C4H8N10O8 (P-1): calculated and measured properties

Volume. Calculations give 8.721 Å³/atom with LDA, 9.706 Å³/atom with PET-OMAD-S+D3(BJ) (machine-learned potential), 9.331 Å³/atom with BLYP+D3, 9.539 Å³/atom with PET-MAD-S 1.6+D3(BJ) (machine-learned potential), 9.481 Å³/atom with r2SCAN+D4, 9.886 Å³/atom with SevenNet-0+D3(BJ) (machine-learned potential), 10.07 Å³/atom with vdW-DF2, 9.46 Å³/atom with r2SCAN+D3(BJ), 9.823 Å³/atom with HSE06+D3(BJ), 9.653 Å³/atom with rVV10 and 9.306 Å³/atom with r2SCAN+rVV10. Experiment gives 9.79 Å³/atom (296 K, diffraction).